formula, symmetry, system, theory, remark, result, experiment
MgAsP, I212121, "SL with (m, n) = (1, 1)", HSE06, -, bulk modulus 45 GPa, -
Zr3In, Pm-3n, -, r²SCAN, -, density of states within about 0.4 eV of the Fermi level 1.077 states/eV per atom, -
K2InGaS4, C2, 1 + 1 superlattice, PET-OMat-S (machine-learned potential), -, volume 35 Å³/atom, -
LaPtGe2, Cmcm, -, SevenNet-l3i5 (machine-learned potential), -, shear modulus (Hill average) 24.62 GPa; Young's modulus (Hill average) 67.67 GPa; highest zone-centre vibration of the computed cell 227.3 cm⁻¹; Poisson's ratio (Hill average) 0.374; longitudinal speed of sound in a polycrystal 3.647 km/s; transverse speed of sound in a polycrystal 1.634 km/s, -
MgNbFeCo, P4/nmm, 1 + 1 superlattice, r²SCAN, -, formation energy 0.1 eV/atom, -
HgInGaS4, P2, 2 + 2 superlattice, PET-OMat-S (machine-learned potential), -, shear modulus (Hill average) 18.09 GPa; Young's modulus (Hill average) 45.50 GPa; Poisson's ratio (Hill average) 0.258; longitudinal speed of sound in a polycrystal 3.402 km/s; transverse speed of sound in a polycrystal 1.944 km/s; elastic Debye temperature 218.6 K, -
TiS (titanium monosulfide), P-6m2, -, r²SCAN, -, volume 15 Å³/atom, TiS (R-3m): volume 14.86 Å³/atom (diffraction)
ordered YNiCuZn0.5Cd0.5, Pm, "SL with (m, n) = (1, 1)", WC, -, density of states within about 0.4 eV of the Fermi level 0.595 states/eV per atom, -
Y2SeSF2, P2/c, "SL with (m, n) = (2, 2)", PBEsol, doubtful, hole mass (harmonic mean over directions) 0.961 m_e, -
Rb2TiCl5, P4/mmm, -, HSE06, -, largest spin moment on one atom 0.892 μB, -
ordered CaZn0.5Cd0.5P, P2/m, "SL with (m, n) = (2, 2)", HSE06, -, mean distance from Zn to its 4 nearest neighbours 2.618 Å; mean distance from Cd to its 4 nearest neighbours 2.684 Å, -
ordered In0.5Ga0.5As, P3m1, "SL with (m, n) = (2, 2)", rSCAN, doubtful: the gap is so narrow that the bands may be crossed or inverted, calculated band gap 0.1 eV, "In0.5Ga0.5As (alloy, F-43m): band gap 0.72 eV (polycrystal, 300 K, direct, n = 5e16 to 2.5e18 cm-3, photoconductivity)"
Ga2TeSSe, Cc, -, PET-OMAD-S (machine-learned potential), -, bulk modulus 24 GPa, -
Ru2NiPt8Au, Pmm2, "SL with (m, n) = (2, 2)", HSE06, -, magnetic moment 0.8 μB/atom, -
NbMoCN, P-6m2, "SL with (m, n) = (4, 4)", r²SCAN, -, density of states within about 0.4 eV of the Fermi level 0.491 states/eV per atom, -
Re2S2TeSe, Imm2, 1 + 1 superlattice, PET-MAD-S 1.6 (machine-learned potential), -, formation energy -0.5 eV/atom, -
ordered Ba0.5Sr0.5AuSi, P-6m2, "SL with (m, n) = (4, 4)", r²SCAN, -, density of states within about 0.4 eV of the Fermi level 0.556 states/eV per atom, -
Mo2W2Ir2PtAg, Pmm2, "SL with (m, n) = (1, 1)", r²SCAN, -, volume 15 Å³/atom, -
Ni3Au, C2/m, -, LDA, -, magnetic moment 0.4 μB/atom, "Ni0.75Au0.25 (alloy, Fm-3m): saturation moment per atom 0.32 μB (quenched solid solution, from saturation magnetisation extrapolated to 0 K)"
Po3P2, R-3m, -, r²SCAN+D4, -, calculated band gap 0.0 eV, -
MoWB, P4/nbm, "SL with (m, n) = (2, 2)", PET-OMAD-S (machine-learned potential), -, volume 12 Å³/atom, -
TiTaRe2Mo2, Imm2, "SL with (m, n) = (1, 1)", PBEsol, -, formation energy -0.1 eV/atom, -
ZrWSe4, Cm, -, r²SCAN+D3(BJ), -, density of states within about 0.4 eV of the Fermi level 0.467 states/eV per atom, -
NbMo2, P-3m1, -, PBEsol, -, bulk modulus 248 GPa, -